First-principles data

Crystal & Space group & Functional & Remark & Result & measured \\
\hline
Bi2Fe2O5 & P-1, No. 2 & r2SCAN+U+rVV10 & - & largest atomic moment 3.90 μB; magnetisation 0.00 T; size of the spin polarisation at Fermi level 0.00 %; lead of parallel spins over the best other order -142 meV per magnetic atom & - \\
CmPS3 & P-1, No. 2 & r2SCAN+rVV10 & - & largest atomic moment 6.68 μB; magnetisation 0.00 T; lead of parallel spins over the best other order -9 meV per magnetic atom & - \\
Fe8Ti3O18 & C2/m, No. 12 & HSE06 & - & largest atomic moment 3.97 μB; magnetisation 0.00 T; lead of parallel spins over the best other order -208 meV per magnetic atom & - \\
Mn3WO6 & R-3, No. 148 & r2SCAN+U & - & largest atomic moment 4.14 μB; magnetisation 0.00 T; lead of parallel spins over the best other order -13.6 meV per magnetic atom & Mn3WO6 (Ni3TeO6-type, R3): ordered moment 4.4 μB (for Mn, 5 K, neutron powder diffraction) \\
Sr3CrF8 & Pmmm, No. 47 & r2SCAN+U & - & largest atomic moment 3.35 μB; magnetisation 0.00 T; lead of parallel spins over the best other order -2 meV per magnetic atom & - \\
LaFeGeSi & Cmcm, No. 63 & r2SCAN & the magnetic order is undecided & largest atomic moment 2.86 μB; magnetisation 0.00 T; size of the spin polarisation at Fermi level 0.00 %; lead of parallel spins over the best other order -1 meV per magnetic atom & - \\
Sr4Mn2NCl9 & P-421m, No. 113 & r2SCAN+U+rVV10 & - & largest atomic moment 3.75 μB; magnetisation 0.00 T & - \\
InTiF4 & Cmc21, No. 36 & r2SCAN+U & - & largest atomic moment 0.70 μB; magnetisation 0.00 T; lead of parallel spins over the best other order -11 meV per magnetic atom & - \\